First-principles data

When CoIr3Sb4S4 in R3 is calculated with SevenNet-0 (machine-learned potential) (remark: without LO-TO splitting), the ω_max(Γ) is 280 cm-1.
When In3Au6BiSb2 in P1 is calculated with HSE, the volume per atom is 22.3 Å^3/atom.
When BaZnGa2Al in I-4m2 (-2% uniaxial strain along [001]) is calculated with r2SCAN+SOC, the electronic density of states near the Fermi level (within about 0.2 eV) is 0.337 states/eV per atom, the strain energy is 1.861 meV atom⁻¹ and the longitudinal stress in uniaxial tension (+) or compression (−) is -1.415 GPa.
When PbAl2Si2O8 in P-3 is calculated with MACE-MPA-0 (machine-learned potential), the B0 is 86 GPa. Experiment gives PbAl2Si2O8 (monoclinic feldspar, C2/c) a bulk modulus of 76.4 GPa (single crystal, 300 K, single-crystal XRD in diamond-anvil cell).
When SnInAsSe in P3m1 is calculated with r2SCAN+D3(BJ), the volume per atom is 29.2 Å^3/atom.
When Cs2Ac2SeS3 in Pm (+1.6% uniaxial strain along [100], other dimensions held) is calculated with r²SCAN, the lowest zone-center optical phonon frequency (negative if imaginary) is 40.30 cm-1, the mean electronic dielectric constant ε∞ is 4.170 and the n_avg (long-wavelength limit, mean over directions) is 2.042.
When K2NaInI4 in P2/m is calculated with r²SCAN, the CBM effective mass is 0.53 m_e.
We ran PET-OMat-S (machine-learned potential) on ZrTiPd in I4mm and found that its heat of formation is -0.46 eV per atom.
We ran PET-OMAD-S+D3(BJ) (machine-learned potential) on BiSb3Te6 in Pm (remark: without LO-TO splitting) and found that its ω_max(Γ) is 160 cm-1.
We ran GGA-PBEsol on Zn2PbO4 in Cmmm and found that its heat of formation is -1.21 eV per atom.
We ran GGA-PBEsol on In4GaAsSb4 in Imm2 (at 6 GPa) and found that its calculated band gap Eg is 0.00 eV.
When L12-ordered CrPt3 is calculated with WC, the net magnetic moment μ is 0.67 Bohr magnetons per atom. When it is measured, the saturation moment per atom is 0.545 μB (Cu3Au type, 0 K, ordered state).
We ran PET-OMat-S (machine-learned potential) on SrPdZnGa in R3m (remark: without LO-TO splitting) and found that its ω_max(Γ) is 196 cm-1.
When CsRhTe2 in R-3m is calculated with LAK, the volume per atom is 32.9 Å^3/atom.
We ran r²SCAN on Zr2RuHg in P4/mmm (on the lattice of Zr2RuZn) and found that its electronic density of states near the Fermi level (within about 0.2 eV) is 0.676 states/eV per atom and its mean carrier speed at the Fermi energy is 3.789 10⁵ m/s.
We ran MN15-L on Nb2N in P42/mnm and found that its calculated band gap Eg is 0.00 eV. Measurements on Nb2N (hexagonal, P63/mmc) find a band gap of 0 eV (a metal, no gap).
When TiTa2Sb in P42/mmc (on the lattice of TiV2Sb) is calculated with r²SCAN, the ρph(300 K) in the ab plane is 70.61 micro-ohm cm, the phonon-limited resistivity along the c axis at 300 K is 48.38 micro-ohm cm, the electron-phonon coupling constant λ is 0.783 and the average distance an electron travels between collisions at 300 K is 2.190 nm.
We ran HSE on Ta2NbN3 in P-62c and found that its volume per atom is 11.3 Å^3/atom.
We ran GGA-PBEsol on Pd in Fm-3m (-0.8% biaxial strain in the (110) plane) and found that its volume per atom is 14.5 Å^3/atom. Experimentally, unstrained Pd (Fm-3m) has a volume of 14.71 Å³/atom (diffraction).
When KYIn2Cl6 in R3 is calculated with r2SCAN+rVV10 (remark: doubtful: it relaxed to a cell whose proportions differ from the given one's by over 8%), the heat of formation is -1.93 eV per atom.
We ran MS1 on Ge3S2Se in Immm and found that its volume per atom is 20.5 Å^3/atom.
When RbKGaF5 in Pmmm is calculated with r²SCAN, the volume per atom is 17.8 Å^3/atom.
When WPt2 in Immm is calculated with rev-vdW-DF2, the lowest zone-center optical phonon frequency (negative if imaginary) is 109.1 cm-1.
When Cd3SeTe2 in P-3m1 is calculated with HSE, the calculated band gap Eg is 0.00 eV.
We ran r2SCAN+SOC on Y2ZnIn in Fm-3m (+0.5% biaxial strain in the (110) plane) and found that its calculated band gap Eg is 0.00 eV.
When InGa5N6 in P31m is calculated with r²SCAN, the ε(0) is 10.5.
We ran HSE on K2CdSnS4 in I-42m (at 1.5 GPa) and found that its calculated band gap Eg is 3.30 eV. Experimentally, K2CdSnS4 (monoclinic) at ambient pressure has a band gap of 2.2 eV.
We ran LDA on Mg2Pd3Sb in P-3m1 and found that its electronic density of states near the Fermi level (within about 0.2 eV) is 0.359 states/eV per atom.
When InGa3As3N in Pm (+1.2% uniaxial strain along [001]) is calculated with r²SCAN, the strain energy is 1.174 meV atom⁻¹ and the longitudinal stress in uniaxial tension (+) or compression (−) is 1.518 GPa.
When wolframite-type gallium tantalate (+1.2% biaxial strain in the (001) plane) is calculated with G0W0+BSE, the RI at 589 nm (incl. excitons) is 2.193.
When Cu6TeSe6 in R-3m is calculated with r²SCAN, the crystallographic density Dx is 5.968 g/cc, the mean nearest-neighbor separation is 2.527 Å, the unit-cell edge length a is 11.63 Å, the c-axis length is 7.008 Å and the mean distance between the copper site and the 6 closest atoms is 2.545 Å.
When ScAlSb2S6 in R3m is calculated with rVV10, the hole effective mass (harmonic mean over directions) is 0.828 m_e.